monoclinic La5Ir2 in C2/c, No. 15, (100) surface plane, top layer La, then Ir; r2SCAN; surface energy σ: 0.75 J/m^2
MnPtAl in P63/mmc, (10-10) surface, ending in PtAl over PtAl; r2SCAN; vacuum work function: 4.39 eV
clinopyroxene CaZnGe2O6 in C2/c, No. 15, germanium antisite on the zinc site; r2SCAN with HSE06 band edges; number of unpaired electrons per defect of charge +2: 0.00; number of unpaired electrons per defect of charge +1: 1; number of unpaired electrons per defect of charge 0: 0.00
LiNb0.25Ta0.75O3 in R3c, No. 161, disordered solid solution; HSE06; computed bandgap energy: 5.18 eV [lab value: undoped LiNb0.25Ta0.75O3 (alloy, R3c): band gap = 4.18 eV (diffuse reflectance)]
Rb2SrThS4 in P2/m, F on S's site, site 2m at 0.26 0 0.7; r2SCAN+rVV10 with HSE06 band edges (remark: further charges may be stable); (1+/0) CTL above the VBM: 2.87 eV; (1+/0) CTL below the CBM: 0.34 eV
CaZrGeO5 in P-1, interstitial H, in the growth that favours it most; r2SCAN with HSE06 band edges; E_form (EF at midgap): 0.11 eV
tetragonal gadolinium vanadate in I4_1/amd, No. 141, (110) surface plane, top layer 2 O, then GdV, from the bulk band edges; HSE06; EA: 4.27 eV
triclinic YCuW2O8 in P-1, No. 2, fluorine on the oxygen site, site 2i at 0.49 0.27 0.07, in the growth that favours it most; r2SCAN with HSE06 band edges; defect formation energy at the valence band maximum (q = +1): 0.34 eV; defect formation energy at the valence band maximum (q = 0): 1.75 eV; defect formation energy at the valence band maximum (q = -1): 4.79 eV
trigonal LiSmCu2P2 in P-3m1, No. 164, neutral missing copper atom, Cu-rich; r2SCAN; defect formation enthalpy ΔHf: 0.25 eV
Sc2.5Mn2.5Ge3 in P6_3/mcm, No. 193, disordered solid solution; r2SCAN; volume: 17.9 Å3/atom
monoclinic Ba5Si8O21 in C2/c, No. 15, missing oxygen atom, site 8f at 0.2 0.39 0.65; r2SCAN with HSE06 band edges (remark: further charges may be stable; The perfect crystal gains by a distortion that a defect or a carrier set off in another calculation, so it is probably unstable at 0 K, and these numbers are for the undistorted form); zero-phonon transition energy for electron capture by the q = +2 defect: 4.25 eV; structural relaxation energy after a defect of charge +2 captures an electron: 3.44 eV; average phonon energy for electron capture in charge state +2: 27 meV; lower bound on the HR factor for electron capture at charge +2: 125.6; classical nonradiative multiphonon (NMP) barrier for electron capture in charge state +2: 0.05 eV
orthorhombic AgBi2InS5 in Cmc2_1, No. 36, self-trapped electron polaron; r2SCAN (remark: no self-trapped carrier was found); trapping energy E_trap: 0.00 eV
β-Si3N4 in P63/m, Al on Si's site next to B on Si's site; HSE06 (remark: the host may rearrange around Al_Si–B_Si(+1)); net magnetic moment of the defect with charge +1: 1 μB
orthorhombic BaCoOS in Cmcm, No. 63, (100) surface plane, top layer BaCoOS, then BaCoOS, from the bulk band edges; r2SCAN; ionization energy: 3.87 eV
arsenopyrite iron sulfarsenide, nitrogen on the sulfur site; r2SCAN with HSE06 band edges (remark: further charges may be stable); number of unpaired electrons per defect of charge +2: 3; number of unpaired electrons per defect of charge +1: 2; number of unpaired electrons per defect of charge 0: 1; number of unpaired electrons per defect of charge -1: 0.00
α-aluminum oxide in R-3c, No. 167, titanium-carbon pair (Ti_Al–C_Al); r2SCAN (remark: C_Al–Ti_Al(-1) has rearranged away from the named sites); metastable (1-/2-) CTL above the VBM: 5.04 eV
BiInTe2 in R3m, Pb on Bi's site, in the growth that favours it most; r2SCAN+rVV10 with HSE06 band edges (remark: The perfect crystal gains by a distortion that a defect or a carrier set off in another calculation, so it is probably unstable at 0 K, and these numbers are for the undistorted form); E_form (EF at midgap): -0.15 eV
monoclinic Ca2O(SO4) in C2/m, No. 12, (20-1) surface plane, top layer 2 O, then S; r2SCAN; out-of-plane displacement of outer oxygen atoms (positive away from the slab centre): -0.13 angstrom
rhombohedral SrZnCr2O8 in R-3, No. 148, (10-14) surface plane, top layer O, then O, O, O and SrZnCr2, from the bulk band edges; r2SCAN; ionization energy: 8.20 eV
Y4C5 in Pbam, dilute Al solute; r2SCAN (remark: it replaces C; with a chemical potential of -0.58 eV for the replaced atom); E_sol relative to the pure solute element: 1.53 eV
tetragonal Sr3Sn2O7 in I4/mmm, No. 139, (001) surface plane, top layer O, then Sr, from the bulk band edges; HSE06; ionization energy: 5.45 eV
HfO2 in Pca21, Si on Hf's site next to Ta on Hf's site; r2SCAN (remark: some electrons of Si_Hf–Ta_Hf(-4) may be the host's own; some electrons of Si_Hf–Ta_Hf(-6) may be the host's own; Si_Hf–Ta_Hf(-6) may not be converged; the host may rearrange around Si_Hf–Ta_Hf(-6); the host may rearrange around Si_Hf–Ta_Hf(-4)); (4-/6-) CTL above the VBM: 4.88 eV
Sr6Bi2AsP in P21/c, (010) surface, ending in 2 Sr over Bi; r2SCAN+rVV10; surface energy σ: 0.65 J/m^2
CdAlSbTe in R3m, Mg on Al's site; HSE06; (0/1-) CTL above the VBM: 0.05 eV; (0/1-) CTL below the CBM: 1.73 eV